DFT results

## tetragonal Y2RuPd3Si4 [#115]
r2SCAN results
bulk modulus B_0: 152 GPa

## rhombohedral RbK2Au3As2 [#166]
r2SCAN+rVV10 results
bulk modulus B_0: 29 GPa

## hexagonal La3Ir2PtZn3 [#189]
r2SCAN results
bulk modulus B_0: 95 GPa

## tetragonal Zr6RhPd2 [#140]
r2SCAN results
bulk modulus B_0: 133 GPa

## rhombohedral ZrBH [#166]
PBE results
bulk modulus B_0: 183 GPa

## tetragonal Ti2Al5Si [#123]
PBE results
bulk modulus B_0: 111 GPa

## tetragonal CaPbF4 [#141]
r2SCAN results
bulk modulus B_0: 82 GPa

## hexagonal KSnBi [#186]
r2SCAN+rVV10 results
bulk modulus B_0: 23 GPa

## monoclinic YSbO4 [#13]
r2SCAN results
bulk modulus B_0: 122 GPa

## tetragonal CaB4 [#127]
PBE results
bulk modulus B_0: 144 GPa

## NbMoN2 [P63/mmc]
PBE results
bulk modulus B_0: 330 GPa

## cubic EuB6 [#221]
PBE results
bulk modulus B_0: 152 GPa
expt.: bulk modulus = 139 GPa (powder, 295 K, synchrotron X-ray diffraction to 30 GPa in neon)